First-principles data

Q: What does WC give for SnVTa (Imma) (remark: doubtful: it includes the strain energy of another functional's geometry)?
A: The formation energy from the elements is 0.10 eV per atom.

Task: estimate the PET-OMat-S (machine-learned potential) result for PdY3Mg3Si2 (P-62m).
Answer: Hill shear modulus 48.59 GPa, Young's modulus (Voigt–Reuss–Hill average) 119.2 GPa, elastic stiffness coefficient c11 131.7 GPa, elastic stiffness coefficient c12 32.30 GPa, elastic stiffness coefficient c13 52.91 GPa and elastic stiffness coefficient c33 115.9 GPa

Task: estimate the PBEsol result for WHf2 (I4/mmm).
Answer: density of states within about 0.2 eV of the Fermi energy 1.423 states/eV per atom and mean carrier speed at the Fermi energy 3.414 10⁵ m/s

Task: estimate the HSE06 result for Al2PtIr (Fm-3m).
Answer: volume per atom 13.9 Å3/atom

Task: estimate the rVV10 result for γ-GaSe (+2% uniaxial strain along [1-100], other dimensions held) (remark: doubtful: the gap is so narrow that the bands may be crossed or inverted).
Answer: theoretical minimum direct band gap 0.137 eV
Experiment gives unstrained GaSe (R3m) a band gap of 2.0 eV.

Q: What does r2SCAN+D3(BJ) give for GaInCu2O4 (P-6m2)?
A: The formation energy from the elements is -1.37 eV per atom.

Task: estimate the B3LYP result for Sn3CaBaO8 (Cm).
Answer: theoretical minimum direct band gap 4.596 eV

Task: estimate the HSE06+D3(BJ) result for Te5Se3O16 (Pm) (remark: doubtful: the cell isn't fully relaxed).
Answer: electron effective mass 0.92 mₑ

Q: What does r²SCAN give for V3Ta2TiC3 (P3m1)?
A: The volume per atom is 12.2 Å3/atom.

Task: estimate the PBEsol result for Ba4H4AtCl3 (I4mm).
Answer: K_0 28 GPa

Q: What does HSE06 give for Ag2HgSnS4 (I-42m)?
A: The electron effective mass is 0.13 mₑ.

Task: estimate the GFN1-xTB (tight binding) result for Sn6SiC (P3m1) (+0.75% biaxial strain in the (0001) plane).
Answer: wavenumber of the lowest-lying optical phonon at the Brillouin zone centre (negative if imaginary) -34.15 cm^-1

Task: estimate the PBEsol on HSE06 bands + SOC result for cubic Na3Sb (Fm-3m).
Answer: 300 K electron mobility averaged over x, y and z 749.0 cm²/(V s), average electron mobility in the strained plane at 300 K 749.0 cm²/(V s), 300 K electron mobility, perpendicular to the plane of strain 749.0 cm²/(V s), μ_h (300 K, directional average) 22.69 cm²/(V s), mean in-plane hole mobility at 300 K (plane of strain) 22.69 cm²/(V s) and hole drift mobility perpendicular to the plane of strain (T = 300 K) 22.69 cm²/(V s)

Q: What does HSE06 give for NiCrF6 (R-3)?
A: The volume per atom is 12.2 Å3/atom.

Q: What does optPBE-vdW give for BaSeSO6 (R3)?
A: The maximum zone-centre phonon frequency ω_max of the modelled cell is 1152 cm^-1 and the formation energy referenced to the R3 phases of BaS2O6 and BaSe2O6 is 0.586 meV atom⁻¹.

Task: estimate the PBEsol result for CsLi2SbBr6 (R-3).
Answer: volume per atom 35.1 Å3/atom